When cadmium carbodiimide (R$\bar{3}$m, rhombohedral) is calculated with r2SCANh, the volume is 13.2 Å³ per atom. In the lab, CdCN2 (R-3m) shows a volume of 13.10 Å³/atom (diffraction). When BaLa8Ir5 (C2/m) is calculated with r2SCAN (remark: the magnetic order is undecided), the net magnetic moment μ is 0.03 Bohr magnetons per atom. When YCu4Si3 (P4/mmm) is calculated with r2SCAN, from the Fermi surface, the average plasma frequency is 6.05 eV. We ran r2SCAN+rVV10 on Y4BiTe3 (Pm-3m) and found that its ΔE$_{f}$ is -1.46 eV/atom. When AlZr$_{4}$N$_{3}$ (P6$_{3}$/mmc, hexagonal) is calculated with r2SCAN, with independent particles, the extinction coefficient k of the film at 248 nm is 1.36 and the real part of the film's complex refractive index at 248 nm is 2.25. We ran r2SCAN+rVV10 on BaSiN2 (Cmce) and found that its ΔE$_{f}$ is -1.45 eV/atom. We ran r2SCAN on double perovskite Ba$_{2}$CaMoO$_{6}$ and found that its volume is 14.8 Å³ per atom. In experiments on Ba2CaMoO6 (Fm-3m), the volume is 14.71 Å³/atom (diffraction). We ran r2SCAN on BaMg$_{6}$Zn$_{2}$ (P4/mmm, tetragonal) and found that its photon-energy span of the hyperbolic band is 0.00 eV, its C*$_{ab}$ is 6, its CIE 1976 lightness (L*) is 90, its CIE a* is -1, its yellowness (b*) is -6 and its smallest eigenvalue of the plasma frequency tensor is 4.99 eV. When Li$_{2}$VF$_{6}$ (P4$_{2}$/mnm, tetragonal) is calculated with r2SCAN+U, the r2SCAN+U BTE phonon MFP at 50% thermal conductivity accumulation at 300 K is 5.8 nm, the four-phonon scattering fraction for heat-carrying modes at 300 K from the Boltzmann transport equation with r2SCAN+U is 13.4 % and the relative increase in r²SCAN+U κ$_{ph}$ at T = 300 K with isotope scattering switched off is 0.15 %. We ran r2SCAN on Ca2Pd3 (Immm) and found that its net magnetic moment μ is 0.00 Bohr magnetons per atom. When a TaMo$_{2}$Be$_{2}$(210) slab (P4/mbm, tetragonal) is calculated with r2SCAN, the vacuum work function is 4.37 eV. We ran Boltzmann equation in the hybrid HSE06 on TiSnO$_{4}$ (Cmm2, orthorhombic) and found that its relative coherence contribution to the lattice thermal conductivity at 300 K (BTE, HSE06) is 3.79 %, its lattice thermal conductivity anisotropy κ$_{max}$/κ$_{min}$ at 300 K (HSE06) is 1.91, its κ$_{L}$ along the lowest-κ$_{L}$ direction (HSE06, 300 K) is 8.74 W/(m K), its mean relative phonon linewidth at 300 K (HSE06) is 3.4 % and its average κ$_{L}$ at 300 K (HSE06, BTE) is 12.96 W/(m K). We ran r2SCAN on jeppeite (potassium hexatitanate) (C2/m, monoclinic) and found that its volume is 12.7 Å³ per atom. When it is measured, the volume is 12.73 Å³/atom (diffraction). When a Hf$_{2}$GeC(10$\bar{1}$1) slab (P6$_{3}$/mmc, hexagonal) is calculated with r2SCAN, the E$_{surf}$ is 2.06 J/m^2. When LiRuO$_{3}$ (R3c, rhombohedral) is calculated with r2SCAN, the net magnetic moment μ is 0.00 Bohr magnetons per atom. When Pd$_{5}$Te$_{6}$ (C2/m, monoclinic) is calculated with r2SCAN, the ΔE$_{f}$ is -0.29 eV/atom. We ran LDA on NiIrSi (Pnma, orthorhombic) and found that its ΔE$_{f}$ is -0.58 eV/atom. We ran HSE06 on Zn2Ge3O8 (C2/m) and found that its computed direct band gap is 4.43 eV and its computed band gap in the presence of spin-orbit coupling is 4.16 eV. We ran r2SCAN on a Li$_{10}$BaMg$_{2}$(021) slab (Fmmm, orthorhombic) and found that its E$_{surf}$ is 0.49 J/m^2. When Fe$_{2}$O(SO$_{4}$)$_{2}$ (Cmce, orthorhombic) is calculated with r2SCAN+U, the volume is 12.3 Å³ per atom. We ran r2SCAN on Ca$_{4}$Nb$_{2}$O$_{9}$ (P$\bar{3}$c1, trigonal) and found that its electron effective mass is 8.80 m_0. We ran r2SCAN+U on RaAg$_{2}$MnV$_{2}$O$_{8}$ (P$\bar{3}$, trigonal) and found that its computed direct band gap is 2.58 eV. We ran r2SCAN on CrFe$_{14}$Si (Cmmm, orthorhombic) and found that its net magnetic moment μ is 2.06 Bohr magnetons per atom. We ran G0W0 with the Wannier-Mott model (from r2SCAN) on indium titanate (Pnma, orthorhombic) (remark: with the binding by the Wannier-Mott model) and found that its computed optical gap E$_{opt}$ from G_0W_0 plus the Bethe-Salpeter equation is 3.71 eV and its lowest direct exciton energy (G0W0+BSE) is 3.73 eV.